## AgNCO (P2₁/m, No. 11), -4.5% uniaxial strain along [100]
HSE06+D3 results
V/N: 15.6 Å³/atom
expt.: unstrained AgNCO (P21/m): volume = 14.89 Å³/atom (diffraction)

## HfCu3SeS3 (R3m)
PBEsol results
V/N: 20.7 Å³/atom

## HfNi₅ (Cmmm, No. 65), -1.5% biaxial strain in the (100) plane
PET-OMAD-S (machine-learned potential) results
V/N: 11.6 Å³/atom

## TiMoS4 (R3m), -1.6% uniaxial strain along [1-100]
HSE06+D3(BJ) results
V/N: 17.0 Å³/atom

## Sc2H2ClBr3 (P3m1)
HSE06+D3 results
V/N: 19.1 Å³/atom

## LuSb₂O₄Cl (P4/mmm, No. 123), +2.4% biaxial strain in the (100) plane
PBEsol results
V/N: 15.4 Å³/atom

## HfZrB4 (Immm)
BEEF-vdW results
V/N: 10.1 Å³/atom

## ordered ZnSe₀.₆S₀.₂Te₀.₂ (Cm, No. 8), -1% biaxial strain in the (001) plane
PBEsol results
V/N: 22.5 Å³/atom

## GaAl₂P₂As (P3m1, No. 156), +2.25% biaxial strain in the (0001) plane
PBEsol results
V/N: 21.8 Å³/atom

## rock-salt ZrN
TM results
V/N: 12.0 Å³/atom
expt.: volume = 11.99 Å³/atom (diffraction)

## ScNi₄Au (F-43m, No. 216), +2.4% uniaxial strain along [111]
r2SCAN+SOC results
V/N: 13.0 Å³/atom

## Ti6Ge2Si (P-62m)
MACE-MPA-0 (machine-learned potential) results
V/N: 16.0 Å³/atom

## CuAlSiSe₄ (I-4, No. 82)
HSE06 results
V/N: 22.9 Å³/atom

## ordered PbSi₀.₅Ge₀.₅C (P3m1, No. 156)
LDA results
V/N: 18.0 Å³/atom

## Hf₂CuIn (P4/mmm, No. 123)
PBEsol results
V/N: 18.5 Å³/atom

## L12 TiPd₃ (Pm-3m, No. 221), +1% biaxial strain in the (001) plane
SevenNet-l3i5 (machine-learned potential) results
V/N: 15.3 Å³/atom
expt.: unstrained TiPd3 (Pm-3m): volume = 13.94 Å³/atom (diffraction)